Within a learned potential, at 300 K with vibrations, on a structure that the potential relaxed and DFT didn't, MgPd6HgB [F-43m, no. 216] is found to have a finite-temperature volume V at 300 K (MLIP, vibrations included) of 14.65 Å³/atom.
Ga5Si11As4 [P-4m2, no. 115] was studied in a learned potential, at 300 K with vibrations, on a structure that the potential relaxed and DFT didn't, where its finite-temperature volume V at 300 K (MLIP, vibrations included) equals 21.24 Å³/atom.
Within a learned potential, at 300 K with vibrations, on a structure that the potential relaxed and DFT didn't, LaPt3P [P4/nmm, no. 129] is found to have a finite-temperature volume V at 300 K (MLIP, vibrations included) of 18.14 Å³/atom.
Sr2Pd3Ag [P63/mmc, no. 194] was studied in a learned potential, at 300 K with vibrations, on a structure that the potential relaxed and DFT didn't, where its finite-temperature volume V at 300 K (MLIP, vibrations included) equals 20.87 Å³/atom.
When VO (Fm-3m) is measured, the volume is 8.74 Å³/atom (diffraction). VO (vanadium(II) oxide) [Pmmn, no. 59] was studied in a learned potential, at 300 K with vibrations, on a structure that the potential relaxed and DFT didn't, where its finite-temperature volume V at 300 K (MLIP, vibrations included) equals 10.03 Å³/atom.
Zr3Mo2Al3B [P63/mcm, no. 193] was studied in a learned potential, at 300 K with vibrations, on a structure that the potential relaxed and DFT didn't, where its finite-temperature volume V at 300 K (MLIP, vibrations included) equals 16.63 Å³/atom.
Within a learned potential, at 300 K with vibrations, on a structure that the potential relaxed and DFT didn't, Zr5NiBi3 [P63/mcm, no. 193] is found to have a finite-temperature volume V at 300 K (MLIP, vibrations included) of 21.42 Å³/atom.
Within a learned potential, at 300 K with vibrations, on a structure that the potential relaxed and DFT didn't, BaPd5P3 [Cmcm, no. 63] is found to have a finite-temperature volume V at 300 K (MLIP, vibrations included) of 17.22 Å³/atom.
Within a learned potential, at 300 K with vibrations, on a structure that the potential relaxed and DFT didn't, LiNi2Ga3 [Immm, no. 71] is found to have a finite-temperature volume V at 300 K (MLIP, vibrations included) of 12.63 Å³/atom.
Measurements on SrCaSn (Pnma) find a volume of 35.12 Å³/atom (diffraction). SrCaSn [Pnma, no. 62] was studied in a learned potential, at 300 K with vibrations, on a structure that the potential relaxed and DFT didn't, where its finite-temperature volume V at 300 K (MLIP, vibrations included) equals 34.74 Å³/atom.
Within a learned potential, at 300 K with vibrations, on a structure that the potential relaxed and DFT didn't, NbV2P [P42/mmc] is found to have a finite-temperature volume V at 300 K (MLIP, vibrations included) of 13.77 Å³/atom.
Li4MoRh6Sb6 [Im-3m] was studied in a learned potential, at 300 K with vibrations, on a structure that the potential relaxed and DFT didn't, where its finite-temperature volume V at 300 K (MLIP, vibrations included) equals 17.82 Å³/atom.
Pd2Cu3Hg4In [P4/mmm, no. 123] was studied in a learned potential, at 300 K with vibrations, on a structure that the potential relaxed and DFT didn't, where its finite-temperature volume V at 300 K (MLIP, vibrations included) equals 16.47 Å³/atom.
Within a learned potential, at 300 K with vibrations, on a structure that the potential relaxed and DFT didn't, Pd7Ag4Ge6 [Im-3m] is found to have a finite-temperature volume V at 300 K (MLIP, vibrations included) of 15.93 Å³/atom.
Na4MoRh6Sb6 [Im-3m, no. 229] was studied in a learned potential, at 300 K with vibrations, on a structure that the potential relaxed and DFT didn't, where its finite-temperature volume V at 300 K (MLIP, vibrations included) equals 18.81 Å³/atom.
Ba3Tb3B5O15 [P63mc, no. 186] was studied in a learned potential, at 300 K with vibrations, on a structure that the potential relaxed and DFT didn't, where its finite-temperature volume V at 300 K (MLIP, vibrations included) equals 12.83 Å³/atom.
Ti3Mo2Ga3H [P63/mcm] was studied in a learned potential, at 300 K with vibrations, on a structure that the potential relaxed and DFT didn't, where its finite-temperature volume V at 300 K (MLIP, vibrations included) equals 14.37 Å³/atom.
Tl2Sr2O3 [I213, no. 199] was studied in a learned potential, at 300 K with vibrations, on a structure that the potential relaxed and DFT didn't, where its finite-temperature volume V at 300 K (MLIP, vibrations included) equals 18.35 Å³/atom.
Within a learned potential, at 300 K with vibrations, on a structure that the potential relaxed and DFT didn't, TiP2S7 [Fdd2, no. 43] is found to have a finite-temperature volume V at 300 K (MLIP, vibrations included) of 24.71 Å³/atom.
Within a learned potential, at 300 K with vibrations, on a structure that the potential relaxed and DFT didn't, LaY2Tc [Pnma] is found to have a finite-temperature volume V at 300 K (MLIP, vibrations included) of 28.13 Å³/atom.
RhIrAs [F-43m, no. 216] was studied in a learned potential, at 300 K with vibrations, on a structure that the potential relaxed and DFT didn't, where its finite-temperature volume V at 300 K (MLIP, vibrations included) equals 15.43 Å³/atom.
Sr4LaRh6P6 [Im-3m, no. 229] was studied in a learned potential, at 300 K with vibrations, on a structure that the potential relaxed and DFT didn't, where its finite-temperature volume V at 300 K (MLIP, vibrations included) equals 18.62 Å³/atom.
Measurements on TaIrSi (Pnma) find a volume of 14.64 Å³/atom (diffraction). Within a learned potential, at 300 K with vibrations, on a structure that the potential relaxed and DFT didn't, TaIrSi [Pnma] is found to have a finite-temperature volume V at 300 K (MLIP, vibrations included) of 14.65 Å³/atom.
LuPdAs [P-62m] was studied in a learned potential, at 300 K with vibrations, on a structure that the potential relaxed and DFT didn't, where its finite-temperature volume V at 300 K (MLIP, vibrations included) equals 18.30 Å³/atom.
Within a learned potential, at 300 K with vibrations, on a structure that the potential relaxed and DFT didn't, HoPd6Ge3 [P-6m2, no. 187] is found to have a finite-temperature volume V at 300 K (MLIP, vibrations included) of 16.50 Å³/atom.
Within a learned potential, at 300 K with vibrations, on a structure that the potential relaxed and DFT didn't, Nb3Co2B6 [C2/m] is found to have a finite-temperature volume V at 300 K (MLIP, vibrations included) of 9.53 Å³/atom.
Within a learned potential, at 300 K with vibrations, on a structure that the potential relaxed and DFT didn't, La4Ga3 [I-43d, no. 220] is found to have a finite-temperature volume V at 300 K (MLIP, vibrations included) of 29.29 Å³/atom.
Within a learned potential, at 300 K with vibrations, on a structure that the potential relaxed and DFT didn't, VPdAu [Pnma, no. 62] is found to have a finite-temperature volume V at 300 K (MLIP, vibrations included) of 14.90 Å³/atom.
Within a learned potential, at 300 K with vibrations, on a structure that the potential relaxed and DFT didn't, Cu2ZnGa [Pnma, no. 62] is found to have a finite-temperature volume V at 300 K (MLIP, vibrations included) of 13.27 Å³/atom.
K2Sr2PbO5 [P-1, no. 2] was studied in a learned potential, at 300 K with vibrations, on a structure that the potential relaxed and DFT didn't, where its finite-temperature volume V at 300 K (MLIP, vibrations included) equals 16.65 Å³/atom.
MoNiP2 [P63/mmc, no. 194] was studied in a learned potential, at 300 K with vibrations, on a structure that the potential relaxed and DFT didn't, where its finite-temperature volume V at 300 K (MLIP, vibrations included) equals 13.38 Å³/atom.
Within a learned potential, at 300 K with vibrations, on a structure that the potential relaxed and DFT didn't, MgTcB4 [Pbam] is found to have a finite-temperature volume V at 300 K (MLIP, vibrations included) of 9.60 Å³/atom.